Np6PuN12 (R-3, #148); r²SCAN; average QTAIM atomic volume of Np: 15.8 Å3; average QTAIM atomic volume of Pu: 15.4 Å3; average QTAIM atomic volume of N: 12.6 Å3
Sc3Co2Ge3 (Cmcm, #63); r²SCAN; Néel transition temperature: 152 K
Y3IrPdAl2Sn2 (Amm2, #38), 193Ir Mössbauer resonance; r²SCAN; iridium quadrupole splitting Δ: 4.32 mm/s; electric field gradient Vzz at Ir: 27.4 ×10²¹ V/m²; EFG asymmetry parameter η at the Ir site: 0.36
bcc Na; AM05; isotropic shear modulus: 2.78 GPa; isotropic modulus of elasticity E: 7.40 GPa; Poisson's ratio (polycrystalline average): 0.334; elastic stiffness c11: 8.4 GPa; elastic stiffness c12: 6.9 GPa; elastic stiffness c13: 6.9 GPa [experiment: shear modulus = 2.53 GPa, Young's modulus = 3.9 GPa (polycrystal, 295 K, nanoindentation), Poisson's ratio = 0.34 (bcc, 298 K, annealed), C11 = 7 GPa (bcc, single crystal, 298 K), C12 = 6.33 GPa (single crystal, 298 K)]
Y2IrZn (Amm2); r²SCAN; electric field gradient Vzz at Ir: 16.2 ×10²¹ V/m²; EFG asymmetry parameter η at the Ir site: 0.15; magnitude of the Ir quadrupole coupling constant: 320 MHz; Ir NQR frequency ν_NQR (highest line): 160 MHz
Ag2InGaSe4 (I-4, #82); GW (G₀W₀@r2SCAN); computed minimum direct energy gap: 1.39 eV; computed SOC-corrected band gap: 1.35 eV; computed lowest direct bandgap including spin-orbit interaction: 1.35 eV [experiment: AgGa0.5In0.5Se2 (alloy, I-42d): band gap = 1.4 eV (optical transmission edge)]
Ca2BiF (P2_1/c, #14), Ca_i, Δμ at the growth limit of lowest defect ΔHf; r2SCAN+rVV10 with HSE06 band edges (remark: further charges may be stable); energy of defect formation with the Fermi level at the gap centre: 1.31 eV
MoPt12Ga3 (P4/mmm, #123); r²SCAN; Weiss constant θ: 171 K